DFT results

According to r²SCANh, CaAl2Ge2 [P-3m1] has a calculated minimum direct band gap of 0.95 eV, a calculated band gap including spin-orbit coupling of 0.00 eV, a calculated density of 3.70 g/cm3 and an energy above the convex hull of competing phases of -130 meV per atom.
According to HSE, GeSeS [P2_1/c, no. 14] has a calculated minimum direct band gap of 3.06 eV and a calculated band gap including spin-orbit coupling of 2.82 eV.
According to HSE, Ga2SiSe [I-42d] has a calculated minimum direct band gap of 1.91 eV and a calculated band gap including spin-orbit coupling of 1.69 eV.
At the HSE level, ScOBr [Pmmn] shows a calculated minimum direct band gap of 4.87 eV and a calculated band gap including spin-orbit coupling of 4.77 eV.
At the HSE level, Mg3SeS2 [P-3m1, no. 164] shows a calculated minimum direct band gap of 3.87 eV, a calculated band gap including spin-orbit coupling of 2.79 eV, a calculated density of 3.24 g/cm3 and an energy above the convex hull of competing phases of 17 meV per atom.
According to HSE, Cu2InBS4 [I-4, no. 82] has a calculated minimum direct band gap of 2.45 eV and a calculated band gap including spin-orbit coupling of 2.44 eV.
Experimentally, MgGeO3 (Pbca) has an optical gap of 5.68 eV (polycrystal, 295 K, diffuse reflectance). At the r²SCAN level, MgGeO3 ilmenite shows a calculated minimum direct band gap of 5.00 eV and a calculated band gap including spin-orbit coupling of 4.86 eV.
According to HSE, ZnAlON [Pca21] has a calculated minimum direct band gap of 3.67 eV.
According to HSE, verneite (Na2Ca3Al2F14) has a calculated minimum direct band gap of 9.73 eV.
At the HSE level, RuSi2 [Cmce, no. 64] shows a calculated minimum direct band gap of 1.14 eV and a calculated band gap including spin-orbit coupling of 1.13 eV.
At the HSE level, AgMgF3 [R-3c] shows a calculated minimum direct band gap of 4.70 eV.
At the HSE level, LuTa3O9 [P21/m] shows a calculated minimum direct band gap of 5.14 eV, a calculated band gap including spin-orbit coupling of 4.92 eV, a calculated density of 9.02 g/cm3 and an energy above the convex hull of competing phases of 6 meV per atom.
At the HSE level, BaZr(BO3)2 [R-3c] shows a calculated minimum direct band gap of 6.03 eV and a calculated band gap including spin-orbit coupling of 6.03 eV.
According to HSE, Pb3Zr2TiO9 [P3m1, no. 156] has a calculated minimum direct band gap of 4.01 eV and a calculated band gap including spin-orbit coupling of 3.75 eV.
At the HSE level, β-SrNH shows a calculated minimum direct band gap of 3.18 eV.
According to HSE, ordered Hf0.5Zr0.5O2 [P2_1, no. 4] has a calculated minimum direct band gap of 5.86 eV.